DFT results

Within PBEsol, ordered SrS$_{0.25}$Se$_{0.75}$ (space group P4/mmm) (remark: without LO-TO splitting) is found to have a highest-frequency Γ mode without LO–TO splitting of 221 cm-1.
Within LDA, FeCoAl$_{2}$ (space group Fm-3m) (at 10 GPa) (remark: without LO-TO splitting) is found to have a highest-frequency Γ mode without LO–TO splitting of 405 cm-1.
GaPV$_{2}$O$_{8}$ (space group C2/m) (with the lattice vectors of AlGaV$_{2}$O$_{8}$) was studied in PBEsol (remark: without LO-TO splitting), where its highest-frequency Γ mode without LO–TO splitting equals 853 cm-1.
Cs2Ga2As2O (space group C2/m) (+2.25% shear strain between [100] and [010]) was studied in SevenNet-l3i5 (machine-learned potential) (remark: without LO-TO splitting), where its highest-frequency Γ mode without LO–TO splitting equals 442 cm-1.
Experimentally, BN (rhombohedral, ABC stacking, R3m) at ambient pressure has a highest zone-centre phonon of 1366 cm⁻¹ (powder, Raman spectroscopy). r-BN (space group R3m) (at 1.5 GPa) was studied in r2SCAN+rVV10 (remark: without LO-TO splitting), where its highest-frequency Γ mode without LO–TO splitting equals 1371 cm-1.
Within r2SCAN, orthorhombic Cd$_{2}$SnO$_{4}$ (applied [001]–[010] shear of +3.6%) (remark: without LO-TO splitting) is found to have a highest-frequency Γ mode without LO–TO splitting of 612 cm-1.
Within PET-OMat-S (machine-learned potential), Hf$_{2}$CrIn (space group P4/mmm) (remark: without LO-TO splitting) is found to have a highest-frequency Γ mode without LO–TO splitting of 198 cm-1.
RbBTiO$_{4}$ (space group F-43m) was studied in PET-OMat-S (machine-learned potential) (remark: without LO-TO splitting), where its highest-frequency Γ mode without LO–TO splitting equals 1022 cm-1.
Within LDA, Mg$_{2}$NH (space group R-3m) (remark: without LO-TO splitting) is found to have a highest-frequency Γ mode without LO–TO splitting of 837 cm-1.
K$_{2}$CoF$_{2}$Br$_{2}$ (space group C2/m) (under biaxial strain of -1% in the (001) plane) was studied in CHGNet 0.3.0 (machine-learned potential) (remark: without LO-TO splitting), where its highest-frequency Γ mode without LO–TO splitting equals 360 cm-1.
Within PBEsol, CsHO (space group Cmc2$_{1}$) (under biaxial strain of +1.5% in the (001) plane) (remark: without LO-TO splitting) is found to have a highest-frequency Γ mode without LO–TO splitting of 3331 cm-1.
CuGa$_{3}$As$_{2}$Se$_{2}$ (space group P-4m2) (at 1.5 GPa) was studied in r2SCAN (remark: without LO-TO splitting), where its highest-frequency Γ mode without LO–TO splitting equals 283 cm-1.
Within PET-MAD-S 1.6 (machine-learned potential), CaInO$_{6}$I (space group P312) (remark: without LO-TO splitting) is found to have a highest-frequency Γ mode without LO–TO splitting of 694 cm-1.
In the lab, unstrained Ga2S3 (Cc) shows a highest zone-centre phonon of 407 cm⁻¹ (powder, Raman scattering). Within PBEsol, α′-Ga$_{2}$S$_{3}$ (space group Cc) (under biaxial strain of -1.2% in the (001) plane) (remark: without LO-TO splitting) is found to have a highest-frequency Γ mode without LO–TO splitting of 396 cm-1.
Experimentally, unstrained ZnSe (zinc blende, F-43m) has a highest zone-centre phonon of 205 cm⁻¹ (powder, 300 K, Raman scattering). ZnSe (space group R3m) (under biaxial strain of +1% in the (0001) plane) was studied in HSE06 (remark: without LO-TO splitting), where its highest-frequency Γ mode without LO–TO splitting equals 234 cm-1.
NiSe$_{2}$ (space group P-3m1) (+2.4% equibiaxial strain in (0001), other strain components zero) was studied in r2SCAN+D3(BJ) (remark: without LO-TO splitting), where its highest-frequency Γ mode without LO–TO splitting equals 264 cm-1.
AlAsSe$_{3}$ (space group C2/m) was studied in rVV10 (remark: without LO-TO splitting), where its highest-frequency Γ mode without LO–TO splitting equals 364 cm-1.
Experimentally, unstrained Sn (β-Sn, I41/amd) has a highest zone-centre phonon of 132.5 cm⁻¹ (Γ5 mode, neutron scattering). beta-Sn (-3.6% strain applied along the [100] axis) was studied in optB86b-vdW (remark: without LO-TO splitting), where its highest-frequency Γ mode without LO–TO splitting equals 129 cm-1.
Mo3Al2 (space group P4/mbm) was studied in PBEsol (remark: without LO-TO splitting), where its highest-frequency Γ mode without LO–TO splitting equals 492 cm-1.
FeSnF$_{6}$ (space group R-3) was studied in PET-OMat-S (machine-learned potential) (remark: without LO-TO splitting), where its highest-frequency Γ mode without LO–TO splitting equals 562 cm-1.
anti-K2NiF4-type Ca$_{4}$Bi$_{2}$O was studied in PBEsol (remark: without LO-TO splitting), where its highest-frequency Γ mode without LO–TO splitting equals 313 cm-1.
Within PBEsol, Sr$_{2}$PtSe (space group R-3m) (remark: without LO-TO splitting) is found to have a highest-frequency Γ mode without LO–TO splitting of 164 cm-1.
SnZrCl$_{6}$ (space group R-3) (with the lattice vectors of SnZrBr$_{6}$) was studied in r2SCAN (remark: without LO-TO splitting), where its highest-frequency Γ mode without LO–TO splitting equals 317 cm-1.
AgGa7 (space group Fm-3m) was studied in PBEsol (remark: without LO-TO splitting), where its highest-frequency Γ mode without LO–TO splitting equals 163 cm-1.
AgNi$_{5}$ (space group Pmmm) (with the lattice vectors of AgCu$_{5}$) was studied in r2SCAN (remark: without LO-TO splitting), where its highest-frequency Γ mode without LO–TO splitting equals 243 cm-1.
Pb$_{2}$GeSSe$_{2}$ (space group Imm2) was studied in PBEsol (remark: without LO-TO splitting), where its highest-frequency Γ mode without LO–TO splitting equals 181 cm-1.
Within PBEsol, Ga2AlN2As (space group P3m1) (on the lattice of Ga2AlN2P) (remark: without LO-TO splitting) is found to have a highest-frequency Γ mode without LO–TO splitting of 715 cm-1.
Ag$_{2}$TeBr$_{6}$ (space group R-3) was studied in HSE06+D3(BJ) (remark: without LO-TO splitting), where its highest-frequency Γ mode without LO–TO splitting equals 186 cm-1.
KAlSbH (space group R3m) was studied in PBEsol+D4 (remark: without LO-TO splitting), where its highest-frequency Γ mode without LO–TO splitting equals 1555 cm-1.
Within r2SCAN, Zr$_{3}$FeRh$_{2}$ (space group P4/mmm) (remark: without LO-TO splitting) is found to have a highest-frequency Γ mode without LO–TO splitting of 215 cm-1.
Within CHGNet 0.3.0 (machine-learned potential), Sr$_{2}$FeAgO$_{6}$ (space group R-3) (remark: without LO-TO splitting) is found to have a highest-frequency Γ mode without LO–TO splitting of 626 cm-1.
KLiTe (space group Pnma) was studied in r2SCAN (remark: without LO-TO splitting), where its highest-frequency Γ mode without LO–TO splitting equals 296 cm-1.